First-principles data

* TiGe (space group P63/mmc, no. 194), initial structure: P63/mmc: PET-OMAD-S (machine-learned potential) mean atomic volume 21 A^3/atom
* B2 CoGa (space group Pm-3m, no. 221), +1.6% [111] uniaxial strain: GGA-PBEsol mean atomic volume 12 A^3/atom [expt.: unstrained CoGa (Pm-3m): volume 11.98 Å³/atom (diffraction)]
* LuAlHfO5 (space group Amm2), at 6 GPa: GGA-PBEsol mean atomic volume 12 A^3/atom
* CoCu (space group P-6m2, no. 187), biaxial ε_∥ = -1.6%, (10-10) plane: CHGNet 0.3.0 (machine-learned potential) mean atomic volume 11 A^3/atom
* 1:2 ordered perovskite Ba3MgNb2O9: GGA-PBEsol mean atomic volume 14 A^3/atom [expt.: volume 13.64 Å³/atom (diffraction)]
* Ag2HgTiO4 (space group P-3m1, no. 164): MACE-MPA-0 (machine-learned potential) mean atomic volume 14 A^3/atom
* TaNbC2 (space group P4/mmm, no. 123): r²SCAN mean atomic volume 11 A^3/atom
* TaNb7N8 (space group Pmm2, no. 25), +1.5% [010] uniaxial strain: r²SCAN mean atomic volume 11 A^3/atom